Within GGA-PBEsol, GaInMgTe<sub>2</sub>S<sub>2</sub> [P1] is found to have a static permittivity of 10.9.

Within GGA-PBEsol, MgHg4S5 [I-4m2] is found to have a shear modulus (Hill average) of 16.01 GPa, a Young's modulus (Hill average) of 44.07 GPa, an elastic constant C11 of 88.11 GPa, an elastic constant C12 of 38.95 GPa, an elastic constant C13 of 53.41 GPa and an elastic constant C33 of 67.96 GPa.

Within SCAN, Ta4SnC2As [P-6m2] is found to have a volume of 14.7 Å³ per atom.

magnesium titanate [C2/m] was studied in r²SCAN, where its energy of formation equals -3.17 eV per atom. In the lab, MgTiO3 (geikelite, R-3) shows a formation enthalpy of -1572.8 kJ/mol (298.15 K).

GaAl<sub>2</sub>Ag<sub>3</sub>S<sub>6</sub> [P31m] was studied in GGA-PBEsol (remark: doubtful), where its mean electron mass equals 0.37 electron masses.

Within HSE, ScPd2Zn3 [P6/mmm] is found to have a bulk modulus of 115 GPa.

MnLa<sub>2</sub>O<sub>2</sub> [I4/mmm] was studied in GGA-PBEsol (remark: not the ground state), where its calculated band gap equals 0.00 eV.

Within SOGGA, Sn<sub>2</sub>Cd<sub>2</sub>PAs<sub>3</sub> [C2] is found to have a lowest optical phonon at the zone centre (negative if imaginary) of 41.05 cm⁻¹.

LaBr2I [R-3m] was studied in r²SCAN (remark: doubtful), where its mean electron mass equals 8.50 electron masses.

Within LDA, MgAl2O4 spinel [Fd-3m] (+1.6% uniaxial strain along [110]) is found to have a calculated band gap of 5.20 eV.

Within GGA-PBEsol, Mo<sub>3</sub>Ta [Immm] (remark: without LO-TO splitting) is found to have a top optical phonon of 261 cm⁻¹.

Within GGA-PBEsol, Hf2ZnN [R-3m] is found to have a bulk modulus of 153 GPa.

Within SevenNet-l3i5 (machine-learned potential), ZnNiBaAs<sub>2</sub> [I-4m2] is found to have a volume of 21.4 Å³ per atom.

LiBr [P42/mnm] was studied in BLYP, where its volume equals 27.9 Å³ per atom. Experimentally, LiBr (Fm-3m) has a volume of 20.81 Å³/atom (diffraction).

Pb<sub>3</sub>CdSe<sub>4</sub> [Pm-3m] was studied in HSEsol, where its transverse speed of sound in a polycrystal equals 1.944 km/s and its elastic Debye temperature equals 215.3 K.

Sr3Al2As4 [C2/c] was studied in r²SCAN, where its lattice constant a equals 13.55 Å, its lattice constant b equals 10.47 Å, its lattice constant c equals 6.852 Å, its density equals 4.213 g/cm³, its mean distance to the nearest neighbour equals 2.679 Å and its β of the conventional cell equals 90.65 °. In experiments on Sr3Al2As4 (C2/c), the density is 4.259 g/cm³ (monoclinic, 200 K, from X-ray cell).

Within GGA-PBEsol, AgRbSe [P4/nmm] is found to have a mean electron mass of 0.11 electron masses.

Within HSE, Zr3N2 [R-3m] (on the lattice of Ti3N2) is found to have a calculated band gap of 0.00 eV.

TiRh2Cu [P4/mmm] was studied in r²SCAN, where its density equals 9.803 g/cm³, its mean distance to the nearest neighbour equals 2.626 Å, its lattice constant a equals 3.922 Å, its lattice constant c equals 3.494 Å and its mean distance from the Ti site to its 12 nearest neighbours equals 2.675 Å.

Hf2TaSe4Te2 [P3m1] (+1% uniaxial strain along [1-100]) was studied in r²SCAN+D3(BJ), where its mean transverse strain equals -0.200 %.

Within SCAN, Zr2InAl [P4/mmm] (-1% biaxial strain in the (100) plane) is found to have a density of states within about 0.2 eV of the Fermi level of 0.615 states/eV per atom, a mean Fermi velocity of 4.324 10⁵ m/s, an energy relative to the unstrained cell of 3.146 meV/atom and a mean in-plane stress, positive in tension of -2.146 GPa.

Within SG4, Ag<sub>2</sub>MgBa<sub>3</sub> [P4/mmm] is found to have a density of states within about 0.4 eV of the Fermi level of 0.897 states/eV per atom.

Within GGA-PBEsol, RhCo<sub>7</sub>Ta<sub>4</sub> [P-1] is found to have a bulk modulus of 260 GPa.

FePS [P2<sub>1</sub>/c] was studied in HSE, where its calculated band gap equals 1.32 eV. When it is measured, the band gap is 0.25 eV (arsenopyrite type, ceramic, thermal gap, from data above 500 K, resistivity versus temperature).

CdPb<sub>3</sub>S<sub>2</sub>Se<sub>2</sub> [R3m] was studied in r²SCAN, where its energy of formation equals -0.67 eV per atom.

Within HSEsol, Al<sub>2</sub>B<sub>3</sub>N<sub>5</sub> [I-4m2] is found to have a calculated smallest direct gap of 4.541 eV.

MgHgZn2S4 [R3m] was studied in HSE, where its energy of formation equals -0.92 eV per atom.

Within mTASK, ScSiSe3 [R-3] is found to have a hole mass (harmonic mean over directions) of 2.018 m_e.

Within r²SCAN, AlInSc<sub>2</sub>N<sub>4</sub> [P2/m] (remark: doubtful: two programs disagree under PBEsol) is found to have a hole mass (harmonic mean over directions) of 0.486 m_e.

Within r²SCAN, Fe<sub>5</sub>Hf [F-43m] is found to have a volume of 13.3 Å³ per atom.

Within r²SCAN, PtFe<sub>7</sub> [Im-3m] (same cell size and shape as Fe<sub>7</sub>Ni) (remark: without LO-TO splitting) is found to have a top optical phonon of 351 cm⁻¹.

Within MS-B86bl, CaLaPt4 [F-43m] is found to have a density of states within about 0.2 eV of the Fermi level of 0.727 states/eV per atom.